formula; symmetry; expt.; method; formation energy [eV/atom]
Zn2Cu3Ac; P6/mmm; -; r2SCAN meta-GGA; -0.17
Nb2MgO6; P-31m; Nb2MgO6 (Pbcn): formation enthalpy = -2.966 eV/atom (powder, DSC heat of reaction of MgO with Nb2O5); r2SCAN meta-GGA; -2.89
Ca2HfTiSb2; P-4m2; -; r2SCAN meta-GGA; -0.80
PbRh3C; Pm-3m; -; r2SCAN meta-GGA; 0.14
ZnO; R3m; ZnO (wurtzite, P63mc): formation enthalpy = -83.2 kcal/mol; HSE06 hybrid DFT; -1.54
Sm4Ba3O9; R3; -; r2SCAN meta-GGA; -3.35
Zn3Pb8F22; Pc; -; r2SCAN meta-GGA; -2.57
PbMg; P4/mmm; -; r2SCAN meta-GGA; -0.07
Y2LiKO4; P2/m; -; r2SCAN meta-GGA; -3.04
LaTlI; R-3m; -; r2SCAN meta-GGA; -1.13
Al3Ga2Ge3Te4; R-3m; -; r²SCAN+rVV10; -0.28
Pt5CaCsSb2; P4/mmm; -; r²SCAN+rVV10; -0.61
Cu2TiSi2; I4/mmm; -; r2SCAN meta-GGA; -0.30
K2Na2Mg3H10; I4/mmm; -; r2SCAN meta-GGA; -0.32
Ba4Cu2S3; P-3m1; -; DFT (PBE); -1.40
Rh2Ba; P6/mmm; -; DFT (PBE); 0.02